Simulation summary

Formula	Space group	Case	Theory	Atomic volume [Å^3/atom]	lab value
SnCoPd2	F-43m	-	DFT-PBEsol	14.8	-
BiMn2Na3O6	C2	-	MACE-MPA-0 (machine-learned potential)	12.9	-
UCu2Si2	P4/nmm	-	DFT-PBEsol	15.2	UCu2Si2 (I4/mmm): volume = 15.75 Å³/atom (diffraction)
SnZn4S5	R-3m	-	MACE-MPA-0 (machine-learned potential)	18.0	-
ordered Sc0.375Ga0.125Al0.5N	Cm	+2% equibiaxial strain in (010)	MACE-MPA-0+D3(BJ) (machine-learned potential)	12.1	-
Co2ZrEr	Fm-3m	-1.5% equibiaxial strain in (110)	DFT-HSE06	17.7	-
Ga4AlNAs4	R3m	-	DFT-HSE06	20.3	-
Ag8In3Sn	R3m	+2% uniaxial strain along [0001]	DFT-HSE06	20.7	-